Simulation summary

DFT-r2SCAN gives La3Y3Zn3AlIn2 in No. 44 a mass per unit volume of 5.944 g cm⁻³, an average nearest-neighbor distance of 3.214 angstrom, a cell parameter a of 5.309 angstrom, a lattice parameter b of 15.93 angstrom, a lattice parameter c of 7.505 angstrom and an average distance from the In site to its 8 nearest neighbors of 3.274 angstrom.
DFT-HSE06 predicts that In4AsPSb2 in No. 82 (ε = +2% along [001], all other strain components zero) has a calculated minimum vertical band gap of 0.392 eV, an energy difference ΔE with respect to the unstrained lattice of 3.719 meV atom⁻¹ and a uniaxial tensile stress (negative in compression) of 1.584 GPa.
DFT-r2SCAN gives LaCS in No. 12 a static dielectric constant ε0 of 15.8.
PET-OMAD-S (machine-learned potential) predicts that AlIn3P4 in No. 8 has a bulk modulus B of 69 GPa.
N12 gives COS in R3m (at 4.5 GPa) a calculated minimum vertical band gap of 4.489 eV.
DFT-PBEsol gives Rb3Bi3Te2SSe3 in No. 8 (at the lattice parameters of K3Bi3Te2SSe3) a lowest zone-center optical phonon frequency (negative if imaginary) of 46.21 cm^-1.
GLLB-SC gives Ruddlesden-Popper Ba2SnO4 (+3% [100] uniaxial strain) a calculated minimum vertical band gap of 5.409 eV.
DFT-PBEsol predicts that LiBiOSe in No. 129 (-2.25% (001) biaxial strain) has a static dielectric constant ε0 of 39.3.
mBJ predicts that Li2ScAlO4 in No. 121 has a calculated minimum vertical band gap of 6.653 eV.
DFT-r2SCAN predicts that InGa4As4Sb in No. 44 (remark: without LO-TO splitting) has a highest-frequency Γ mode without LO–TO splitting of 263 cm^-1.
DSH predicts that K2MoF5 in No. 123 (remark: not the ground state) has a calculated bandgap of 7.46 eV.
HSE12 gives GaAl3N4 in No. 12 (-2% (001) biaxial strain) a calculated minimum vertical band gap of 5.960 eV. Experiment gives Al0.75Ga0.25N (alloy, wurtzite, P63mc) a band gap of 5.25 eV (film, 300 K, deep-UV photoluminescence).
AM05 predicts that WNbC2 in No. 38 (at the lattice parameters of WMoC2) has a calculated bandgap of 0.00 eV.
r²SCAN+D3(BJ) predicts that Bi2O2Te in No. 139 (+3% [001] uniaxial strain) has a near-Fermi-level density of states (DOS, window half-width ≈ 0.2 eV) of 0.048 states/eV per atom, an energy difference ΔE with respect to the unstrained lattice of 4.923 meV atom⁻¹ and a uniaxial tensile stress (negative in compression) of 2.610 GPa.
DFT-PBEsol predicts that B5N4As in I-4m2 has an elastic-constant Debye temperature TD of 1255 K.
DFT-r2SCAN predicts that Sr2AgCu in R3m has a ρph(300 K) in the ab plane of 11.06 uOhm cm, a ρc (phonon-limited, 300 K) of 12.97 uOhm cm, an electron-phonon coupling parameter of 0.177 and an average distance an electron travels between collisions at 300 K of 17.59 nm.